Simulation summary

ReMnIr6 (P4/mmm) | r2SCAN | volume: 14.2 Å³ per atom
CuTcBr6 (C2/m) | r2SCAN+rVV10 | volume: 26.9 Å³ per atom
Sr2Ag4In3Ga (P-4m2) | r2SCAN | volume: 24.6 Å³ per atom
Bi2AuO5 (P4/ncc) | r2SCAN | volume: 13.5 Å³ per atom [lab value: volume 14.17 Å³/atom (diffraction)]
Fe2TeSe (P4mm) | r2SCAN+rVV10 | volume: 22.8 Å³ per atom
K2CeSi6O15 (C2/c) | r2SCAN | volume: 14.1 Å³ per atom [lab value: volume 14.03 Å³/atom (diffraction)]
SrIrAl11 (C2/m) | r2SCAN | volume: 17.3 Å³ per atom
KLiBaF4 (Cmcm) | r2SCAN | volume: 14.9 Å³ per atom
ZrTi4Fe5 (P4/mmm) | r2SCAN | volume: 14.2 Å³ per atom
CaYCuZn (P4mm) | r2SCAN | volume: 22.5 Å³ per atom
La4Rh2Ag (Cc) | r2SCAN | volume: 27.4 Å³ per atom
MgNiAl3 (Pnma) | r2SCAN | volume: 16.2 Å³ per atom